Calculated properties

* FeGeTe3 (space group R3m): r2SCAN+rVV10 maximum local magnetic moment 2.75 μB, saturation magnetisation μ_0M_s 0.00 T, unsigned degree of spin polarisation at E_F 0.00 %, energetic preference for ferromagnetism over the lowest-lying alternative ordering -68 meV per magnetic atom
* T′-Nd2CuO4 (space group I4/mmm): r2SCAN+U (remark: 4f moments left out) maximum local magnetic moment 0.56 μB, saturation magnetisation μ_0M_s 0.00 T, energetic preference for ferromagnetism over the lowest-lying alternative ordering -160.7 meV per magnetic atom [measured: ordered moment = 1.3 μB (for Nd, 0.4 K, neutron diffraction)]
* MnZn2 (space group Fd-3m): DFT (r2SCAN) maximum local magnetic moment 4.08 μB, saturation magnetisation μ_0M_s 0.00 T, unsigned degree of spin polarisation at E_F 0.00 %, energetic preference for ferromagnetism over the lowest-lying alternative ordering -71 meV per magnetic atom
* NaFeSe2 (space group C2/c): r2SCAN+rVV10 maximum local magnetic moment 3.48 μB, saturation magnetisation μ_0M_s 0.00 T, energetic preference for ferromagnetism over the lowest-lying alternative ordering -355 meV per magnetic atom
* FeInO4Y (space group Cm): r2SCAN+U maximum local magnetic moment 3.38 μB, saturation magnetisation μ_0M_s 0.00 T, energetic preference for ferromagnetism over the lowest-lying alternative ordering -35 meV per magnetic atom
* BaBi3Fe5K2MnO15 (space group P-1): DFT (r2SCAN) maximum local magnetic moment 3.70 μB, energetic preference for ferromagnetism over the lowest-lying alternative ordering -330 meV per magnetic atom
* NaV2O4 (space group Cmcm): DFT (r2SCAN) maximum local magnetic moment 1.08 μB, saturation magnetisation μ_0M_s 0.00 T, energetic preference for ferromagnetism over the lowest-lying alternative ordering -39 meV per magnetic atom
* MgMnPd2 (space group Pmma): DFT (r2SCAN) maximum local magnetic moment 4.14 μB, saturation magnetisation μ_0M_s 0.00 T, unsigned degree of spin polarisation at E_F 0.00 %, energetic preference for ferromagnetism over the lowest-lying alternative ordering -22.6 meV per magnetic atom